Computed values

DFT (LDA) predicts that a (1 1 0)-oriented ordered Sc$_{0.5}$Al$_{0.5}$N surface (space group P4/mmm) (film thickness 8.5 Å) has a surface energy σ of 1.3 J/m2.
SevenNet-l3i5 (machine-learned potential) predicts that a (0 0 1)-oriented NiSn surface (space group Pnma) (film thickness 8.7 Å) has a surface energy σ of 0.8 J/m2.
PET-OMat-S (machine-learned potential) predicts that a neutral bismuth-site vacancy (V$_{Bi}$) in half-Heusler MgCuBi (24 atoms per supercell, pure elements as reference) has a defect formation energy of 2.0 eV.
DFT-PBE gives ordered AlP$_{0.75}$As$_{0.25}$ (space group Amm2) an average electron effective mass of 0.32 m₀.
DFT-PBEsol gives a (1 1 0)-oriented surface of zinc telluride (ZnTe) (film thickness 8.6 Å) a surface energy σ of 0.3 J/m2. In experiments on the (110) surface of ZnTe (F-43m), the surface energy is 0.56 J/m² ((110) face, fracture energy, fracture experiments).
SCAN gives a (11-20)-oriented wurtzite cadmium(II) telluride surface (film thickness 11.5 Å) a theoretical E$_{g}$ (direct) of 1.742 eV. Measurements on CdTe (P63mc) find a band gap of 1.47 eV (film, UV-Vis absorption).
rev-vdW-DF2 predicts that a (0 1 0)-oriented TaNb$_{2}$N$_{3}$ surface (space group Amm2) (film thickness 5.9 Å) has an electronic density of states near the Fermi level (within about 0.2 eV) of 0.613 states/eV per atom.
SCAN predicts that a neutral Ni vacancy in CoNiSi4 (space group P4/mmm) (24-atom cell) has an electronic density of states near the Fermi level (within about 0.4 eV) of 0.221 states/eV per atom.